Relaxed structures from a DFT study of 3C-SiC (F-43m) with Pb on 1.56% of the C sites (7.6×10²⁰ cm⁻³); periodic array of neutral dopants, at the undoped r2SCAN lattice

They can include metastable forms, forms that only their symmetry keeps from distorting, and reference structures, such as a clean host or a free molecule. Many lattices were held, and may come from another functional.

A doped cell (63 C, 1 Pb and 64 Si atoms), relaxed in r2SCAN on the undoped crystal's lattice:
128
Lattice="0 8.7134 8.7134 8.7134 0 8.7134 8.7134 8.7134 0" pbc="T T T"
Si 4.357 4.356 0.002
C 3.27 3.271 1.092
C 5.443 5.443 1.092
C 1.092 1.164 1.164
C 7.549 7.622 1.164
Si 0.001 2.214 2.214
Si 4.358 2.179 2.179
Si 2.18 4.356 2.179
Si 6.534 4.356 2.179
Si 4.357 6.533 2.179
Si 8.711 6.532 2.19
Si 6.499 8.712 2.214
Si 10.894 8.716 2.19
C 3.27 1.092 3.271
C 1.096 3.268 3.268
C 5.446 3.268 3.268
C 3.27 5.443 3.264
C 7.621 5.443 3.271
C 5.446 7.618 3.268
C 9.803 7.624 3.268
C 7.62 9.807 3.273
Si 0.001 4.321 4.321
Si 4.393 8.712 4.321
Si 4.357 0.002 4.356
Si 2.18 2.179 4.356
Si 6.534 2.179 4.356
Si 4.358 4.356 4.356
Si 8.711 4.356 4.356
Si 6.534 6.533 4.356
Si 8.712 8.715 4.358
Si 6.535 10.892 4.356
C 5.443 1.092 5.443
C 3.27 3.264 5.443
C 7.621 3.271 5.443
C 1.092 5.371 5.371
C 5.449 5.443 5.443
C 9.802 5.445 5.445
C 3.343 7.622 5.371
C 7.624 7.623 5.445
C 11.981 7.625 5.445
C 5.451 9.807 5.441
C 9.803 9.803 5.445
C 7.62 11.975 5.441
Si 4.357 2.179 6.533
Si 8.711 2.19 6.532
Si 6.534 4.356 6.533
Si 4.369 6.532 6.532
Si 8.713 6.535 6.535
Si 6.536 8.715 6.533
Si 10.892 8.714 6.535
Si 15.237 8.716 6.532
Si 4.393 10.928 6.536
Si 8.712 10.891 6.533
Si 6.499 13.034 6.536
Si 10.894 13.058 6.532
C 7.549 1.164 7.622
C 5.446 3.268 7.618
C 9.803 3.268 7.624
C 3.343 5.371 7.622
C 7.624 5.445 7.623
C 11.981 5.445 7.625
Pb 1.089 7.624 7.624
C 5.446 7.624 7.624
C 9.803 7.624 7.624
C 14.159 7.624 7.624
C 7.624 9.803 7.625
C 11.981 9.803 7.623
C 3.343 9.878 7.627
C 5.446 11.981 7.631
C 9.803 11.98 7.624
C 7.549 14.084 7.627
Si 6.499 2.214 8.712
Si 10.894 2.19 8.716
Si 4.393 4.321 8.712
Si 8.712 4.358 8.715
Si 6.536 6.533 8.715
Si 10.892 6.535 8.714
Si 15.237 6.532 8.716
Si 4.369 8.716 8.716
Si 8.713 8.714 8.714
Si 13.069 8.715 8.715
Si 6.534 10.892 8.715
Si 10.893 10.891 8.715
Si 8.711 13.058 8.716
Si 17.189 8.951 8.951
Si 11.129 15.011 8.951
C 7.62 3.273 9.807
C 5.451 5.441 9.807
C 9.803 5.445 9.803
C 7.624 7.625 9.803
C 11.981 7.623 9.803
C 5.449 9.805 9.805
C 9.802 9.803 9.803
C 14.154 9.807 9.807
C 7.621 11.978 9.805
C 11.985 11.975 9.807
C 3.343 7.627 9.878
C 9.8 14.084 9.878
Si 6.535 4.356 10.892
Si 4.393 6.536 10.928
Si 8.712 6.533 10.891
Si 6.534 8.715 10.892
Si 10.893 8.715 10.891
Si 8.711 10.892 10.892
Si 13.07 10.892 10.892
Si 10.89 13.034 10.928
C 7.62 5.441 11.975
C 5.446 7.631 11.981
C 9.803 7.624 11.98
C 7.621 9.805 11.978
C 11.985 9.807 11.975
C 9.796 11.981 11.981
C 14.159 11.981 11.981
C 11.985 14.155 11.986
Si 6.499 6.536 13.034
Si 10.89 10.928 13.034
Si 10.894 6.532 13.058
Si 8.711 8.716 13.058
Si 13.07 13.07 13.07
Si 10.893 15.247 13.071
C 7.549 7.627 14.084
C 9.8 9.878 14.084
C 11.985 11.986 14.155
C 14.154 14.155 14.155
Si 11.129 8.951 15.011
Si 17.189 15.011 15.011
Si 10.893 13.071 15.247
Si 13.069 15.247 15.247
